{"compound": "barium copper oxide (BaCu3O4)", "space_group": "Cmmm", "system": "silver at the copper position (Ag_{Cu}) (site 2 of 2), 1 of 12 replaced", "method": "r2SCAN+D4", "net spin magnetic moment per cell [Bohr magnetons]": 4, "maximum local spin moment [Bohr magnetons]": 0.575}
{"compound": "Fr5AuBr4", "space_group": "I4/mmm", "system": "(100) surface, 7.8 Å film", "method": "HSE06", "specific surface energy [J m⁻²]": 0.16}
{"compound": "YPd2Sn intermetallic", "system": "(110)-oriented film, about 7 Å thick, with nickel in place of the outermost palladium", "method": "LDA", "E_vac − E_F [eV]": 3.73}
{"compound": "GeSiC3", "space_group": "Cm", "system": "neutral germanium vacancy (V_{Ge}) (site 2 of 2), calculated in a cell of 50 atoms", "method": "GFN1-xTB (tight binding)", "DOS within ~0.4 eV of E_F [states/eV per atom]": 0.112}
{"compound": "hafnium nickel phosphide (HfNiP)", "space_group": "Pnma", "experiment": "a = 6.24, b = 3.716, c = 7.135 Å (on the paper's own axes)", "method": "r2SCAN", "a [angstrom]": 6.281, "unit-cell parameter b [angstrom]": 3.685, "unit-cell parameter c [angstrom]": 7.100, "D_calc [g/cm3]": 10.84, "⟨d_NN⟩ [angstrom]": 2.401, "minimum interatomic distance [angstrom]": 2.275}
{"compound": "strontium vanadium oxide (Sr3V2O8)", "space_group": "C2", "system": "(100) facet, 4.4 Å thick", "method": "BLYP", "IP [eV]": 4.65}
{"compound": "2H-CrS2", "space_group": "P6_3/mmc", "system": "aluminum at the chromium position (Al_{Cr}), 1 of 8 replaced", "method": "r2SCAN+SOC", "remark": "doubtful: the moment doesn't fit the electron count, so bands are partly filled on this k-mesh", "net spin magnetic moment per cell [Bohr magnetons]": 13.2, "maximum local spin moment [Bohr magnetons]": 2.327, "maximum absolute m_orb over all atomic sites [Bohr magnetons]": 0.032}
{"compound": "cobalt platinum telluride (Co2PtTe6)", "space_group": "P-31m", "method": "HISS", "theoretical E_gap [eV]": 0.00}
{"compound": "B2 YbIn", "system": "neutral interstitial xenon atom (Xe_{i}), calculated in a cell of 32 atoms", "method": "r2SCAN", "remark": "doubtful: the average over energy may be far from the value at the Fermi level itself, and can even change the other way", "DOS within ~0.4 eV of E_F [states/eV per atom]": 4.545}
{"compound": "RbLi2SbBr6", "space_group": "R-3", "method": "HISS+SOC", "theoretical E_gap [eV]": 3.79}
{"compound": "lanthanum copper phosphide (LaCu2P2)", "space_group": "I4/mmm", "system": "(101) facet, 11.0 Å thick", "method": "r2SCAN+SOC", "DOS within ~0.2 eV of E_F [states/eV per atom]": 0.318}
{"compound": "ScAlO3 perovskite", "space_group": "Pnma", "system": "Sn substituting for Sc, 1 in 8", "method": "vdW-DF-C09", "net spin magnetic moment per cell [Bohr magnetons]": 1, "maximum local spin moment [Bohr magnetons]": 0.344}